At the DFT-r2SCAN level, Ca2MgSn (No. 225) shows a volume of 28.4 Å³/atom.

At the DFT-HSE06 level, SrLuCuTe3 (Pnma) shows a volume of 30.2 Å³/atom.

Experiment gives MnUO4 (Imma) a volume of 13.06 Å³/atom (diffraction). According to r2SCAN+rVV10, MnUO4 (No. 166) has a volume of 11.7 Å³/atom.

At the DFT-r2SCAN level, Na3Sn5 (No. 139) shows a volume of 25.9 Å³/atom.